Simulation summary

GLLB-SC run on MgZnTe2 (P3m1), (0001)-plane biaxial strain: -1% finished: theoretical band gap = 2.1 eV
PET-OMAD-S (machine-learned potential) run on HAlO2 (Pmn21) finished: volume = 7 Å³ per atom; vs expt.: volume 7.05 Å³/atom (diffraction)
GGA-PBE run on FeCo2Ga2 (Pmma) finished: formation energy = -0.1 eV per atom
GGA-PBEsol run on Mg3CdO4 (Pm-3m), P = 1.5 GPa finished: lowest optical phonon at the zone centre (negative if imaginary) = 138.8 cm⁻¹, mean electronic relative permittivity = 3.933, long-wavelength refractive index (mean over directions) = 1.983, birefringence (extraordinary less ordinary index) = 0.000
GGA-PBEsol run on BaHfNi4Al6 (P6/mmm) finished: lattice constant a = 5.271 Å, lattice constant c = 7.932 Å, density = 6.199 g/cm³, mean distance to the nearest neighbour = 2.565 Å, shortest distance from Al to its first shell of neighbours = 2.449 Å, longest distance from Al to its first shell of neighbours = 2.636 Å
r²SCAN run on Hf3W3C5 (Cm), (001) biaxial strain, ε∥ = +1.5%, ε⊥ = 0 finished: mean distance to the nearest neighbour = 2.128 Å, shortest distance from W to its first shell of neighbours = 2.060 Å, longest distance from W to its first shell of neighbours = 2.272 Å
SCAN run on SnGe7 (Cm), (001)-plane biaxial strain: +2% finished: density of states within about 0.2 eV of the Fermi level = 0.028 states/eV per atom
GGA-PBEsol run on Sr3CoIrO6 (R-3c), +1.5% biaxial strain in the (0001) plane finished: volume = 13 Å³ per atom